Zn₃CdMgSe₅ in R3m by r2SCAN+rVV10 -> average electron effective mass 0.13 m₀
WRuCu2 in I-4m2 by PBEsol -> stiffness matrix element C13 210.8 GPa, stiffness matrix element C33 397.1 GPa, stiffness matrix element C44 97.16 GPa, polycrystalline Poisson's ratio ν (Hill average) 0.379
Sc2PN in R-3m by N12 -> heat of formation -1.44 eV/atom
PbCdSe2 in P-4m2 by vdW-DF-C09 (remark: doubtful) -> direction-averaged hole mass m_h (harmonic mean) 0.727 m₀
rhombohedral Sb in R3̄m, (101̄0)-plane biaxial strain: -3% by r2SCAN -> V/N 30.5 Å^3/atom; vs experiment: unstrained Sb (R-3m): volume = 30.20 Å³/atom (diffraction)
AlGa₂ScN₄ in Pmm2 by SevenNet-0 (machine-learned potential) -> heat of formation -1.00 eV/atom
WMoO₅ in Amm2 by r2SCAN -> V/N 13.1 Å^3/atom
PdNa₂O₂ in R3̄m by PBEsol -> computed band gap E_g 0.00 eV
Al₂Ni₅La in I4/mmm by r2SCAN -> heat of formation -0.34 eV/atom
Mg2ScAu in F-43m by PBEsol -> frequency of the lowest Γ-point optical mode (negative values denote imaginary frequencies) 112.2 cm^-1, electron-phonon coupling parameter 0.218, electron mean free path at 300 K 9.024 nm
NbO in Pm3̄m, (110)-plane biaxial strain: +1% by PBEsol -> frequency of the lowest Γ-point optical mode (negative values denote imaginary frequencies) 151.6 cm^-1
Ga4AlInN4SbP in Cm by r2SCAN -> ρ_calc 5.730 g/cm^3, mean nearest-neighbor separation 2.069 angstrom, cell parameter a 6.020 angstrom, lattice constant b 11.04 angstrom, unit-cell parameter c 6.031 angstrom, β (conventional cell) 114.4 deg